In experiments on unstrained AgAlS2 (chalcopyrite, I-42d), the band gap is 3.13 eV. At the optB88-vdW level, chalcopyrite AgAlS2 ([001] axis strained uniaxially by +2%) shows a computed smallest direct gap of 1.930 eV. At the HSE level, HfZr2SnC4 (space group P3m1) shows a computed smallest direct gap of 1.705 eV. As measured, CuCNS (rhombohedral beta-CuCNS, R3m) has a smallest direct gap of 3.84 eV (film, UV-vis absorption). At the LDA level, CuCNS (space group P63mc) (+1.8% [0001]/[1-100] shear strain) shows a computed smallest direct gap of 2.306 eV. In the lab, In0.5Al0.5P (alloy, F-43m) shows a smallest direct gap of 2.61 eV (film, 6e+17 carriers per cm³, p-type cladding layer in laser structure, photoreflectance). According to HLE17, ordered In0.5Al0.5P (space group R3m) has a computed smallest direct gap of 1.846 eV.